DFT results

compound, space group, case, theory, remark, result, lab value
TiSnS₄, I4̄, -, LDA, -, lattice constant a 5.275 angstrom; unit-cell edge length c 10.19 angstrom; D_calc 3.455 g cm⁻³; mean nearest-neighbor separation 2.272 angstrom; smallest first-neighbour distance of sulfur 2.246 angstrom; distance from sulfur to the furthest atom in its first coordination sphere 2.403 angstrom, -
scandium borate (ScBO₃), R3̄c, at the lattice parameters of AlBO₃, PBE, -, mean nearest-neighbor separation 1.463 angstrom; mean distance d_avg of the 6 nearest atoms from the Sc site 1.970 angstrom, -
Na₂NBr, P6̄m2, -, PBEsol, -, mean atomic volume 20.7 A^3/atom, -
Ti₂Mo₂CN, Cmmm, -, PBE, -, DOS within ~0.2 eV of EF 0.709 states/eV per atom, -
wurtzite ZnO, P63mc, -, LDA, -, mean atomic volume 11.4 A^3/atom, "volume 11.90 Å³/atom (298 K, diffraction)"
CdHgSSe, P3m1, +1.6% uniaxial strain along [0001], PBEsol, -, mean atomic volume 27.0 A^3/atom, -
demicheleite-(Br) (bismuth sulfide bromide), Pnma, "ε_[001] = -2.4%, uniaxial", PBE+D3(BJ), -, effective mass of electrons 0.38 m_0, -
ordered FeS₀.₅Se₀.₅, P6̄m2, -, LDA, -, mean atomic volume 12.4 A^3/atom, -
SrCu₂O₂, I4₁/amd, under biaxial strain of -1.6% in the (001) plane, PBE, without LO-TO splitting, highest phonon wavenumber at q = 0 (without LO–TO splitting) 580 cm-1, -
hcp rhenium, -, -, r2SCAN, -, DOS within ~0.2 eV of EF 0.724 states/eV per atom, -
Ba2SrSn3O9, P4/mmm, +3% biaxial strain in the (001) plane, rigid-ion Morse (force field), -, mean atomic volume 14.4 A^3/atom, -
YGaAlN3, Cm, Cm order with 29% unlike pairs, PET-MAD-S 1.6 (machine-learned potential), -, relative energy taking the Cm atomic ordering with 57% unlike-species pairs as zero 0.757 meV/atom, -
GeSi3O8, C2, -, MS2, -, theoretical smallest valence-to-conduction band gap at the same k-point 5.209 eV, -
maricite sodium manganese(II) phosphate, Pnma, under biaxial strain of -1% in the (100) plane, r2SCAN, not the ground state, net spin moment 0.71 μB per atom, -
Sc3In3GaN7, R3m, "+2.25% biaxial strain in the (0001) plane, other dimensions held", SCAN, -, effective mass of electrons 0.32 m_0, -
wurtzite GaP, P63mc, -, LDA, -, theoretical band gap 1.21 eV, "GaP (P63mc): band gap 2.19 eV (nanostructure, film, 10 K, photoluminescence excitation)"
MnFe₂CoNi₈, C2/m, "ε_[100] = +1%, uniaxial", PBE, -, mean atomic volume 11.2 A^3/atom, -
NbTi₂S₆, P3̄m1, pressure: 3 GPa, r2SCAN+rVV10, -, DOS within ~0.2 eV of EF 0.321 states/eV per atom, -
Ga₂AsBi, P3m1, -, PBEsol, -, min. optical phonon freq. at Γ (imag. as negative) 31.40 cm-1, -
ScAuSn, F4̄3m, at the lattice parameters of LuAuSn, PET-OMAD-S (machine-learned potential), -, G_VRH 35.80 GPa; Young's modulus (Voigt–Reuss–Hill average) 91.27 GPa; c11 99.36 GPa; c12 51.62 GPa; c44 46.97 GPa; Poisson's ratio (Hill) 0.275, -
Mo3Pd, Pm-3m, -, PBEsol, -, min. optical phonon freq. at Γ (imag. as negative) 164.9 cm-1, -
ordered GeS₀.₅Se₀.₅, -, "two-dimensional crystal, under an in-plane biaxial strain of -1%", PBEsol, -, theoretical band gap 0.88 eV, -
PbSiC₂, R3m, at the lattice parameters of SnSiC₂, HSE06@PBE, -, theoretical smallest valence-to-conduction band gap at the same k-point 1.948 eV, -
Ba₂TiRuO₆, Fm3̄m, -, r2SCAN, -, DOS within ~0.2 eV of EF 0.215 states/eV per atom; spin polarization near the Fermi level -100 %; highest spin magnetic moment among all atomic sites 1.125 μB, -
Na₄AsI, I4/mmm, -, PBE, -, formation energy per atom -0.53 eV/atom, -
CoNi₅O₆, P3̄m1, -, rigid-ion Morse (force field), -, c44 109.7 GPa, -
nickel thiophosphate (NiPS₃), C2/m, -, PBE, -, highest spin magnetic moment among all atomic sites 1.146 μB, "ordered moment 1.05 μB (monoclinic layered honeycomb, for Ni, quoted from earlier experiment)"
FeMoPPb, Pm, -, vdW-DF-C09, -, formation energy per atom 0.05 eV/atom, -
zinc-blende AlAs, F-43m, -, GW (G0W0 from PBE), -, theoretical band gap 2.02 eV, "band gap 2.16 eV (cubic, indirect)"
Hf7CN6, R-3m, +1% biaxial strain in the (0001) plane, r2SCAN, -, out-of-plane strain ε⊥ for the (0001) orientation -0.779 %, -
ordered ReS₁.₅Se₀.₅, P3m1, -, PBE+D3(BJ), -, DOS within ~0.2 eV of EF 0.781 states/eV per atom, -
Co2NiCu2, P3m1, "+1.5% uniaxial strain along [0001], other dimensions held", PBEsol, -, highest spin magnetic moment among all atomic sites 1.632 μB; uniaxial normal stress (compression negative) 5.082 GPa, -